Calculated properties

Task: estimate the PET-MAD-S 1.6 (machine-learned potential) result for InGaNAs (space group P3m1, No. 156) (+3% [0001] uniaxial strain).
Answer: atomic volume 19.3 Å³/atom

In experiments on AgNiO2 (R-3m), the volume is 11.45 Å³/atom (diffraction).
Q: What does PET-OMat-S (machine-learned potential) give for 3R-AgNiO2 (space group R-3m, No. 166)?
A: The atomic volume is 12.0 Å³/atom.

Q: What does PBE give for ordered Ba0.5Sr0.5HfO3 (space group P4/mmm, No. 123) (at p = 2.5 GPa)?
A: The atomic volume is 14.4 Å³/atom.

Measurements on ZrN (Fm-3m) find a volume of 11.99 Å³/atom (diffraction).
Task: estimate the PBEsol result for rock-salt ZrN (space group Fm-3m, No. 225) (remark: doubtful).
Answer: atomic volume 11.8 Å³/atom

Q: What does MACE-MPA-0 (machine-learned potential) give for TaNbO5 (space group Pm, No. 6) (+2% [001] uniaxial strain)?
A: The atomic volume is 14.4 Å³/atom.

Task: estimate the PBE result for BaSrTiSnO6 (space group Pmmm, No. 47) (at p = 5 GPa).
Answer: atomic volume 13.0 Å³/atom

Q: What does rSCAN give for Ag2VNbO6 (space group Fm-3m, No. 225)?
A: The atomic volume is 11.6 Å³/atom.

In experiments on Pb2SiSe4 (P21/c), the volume is 27.97 Å³/atom (diffraction).
Q: What does GFN1-xTB (tight binding) give for Pb2SiSe4 (space group P2_1/c, No. 14)?
A: The atomic volume is 25.4 Å³/atom.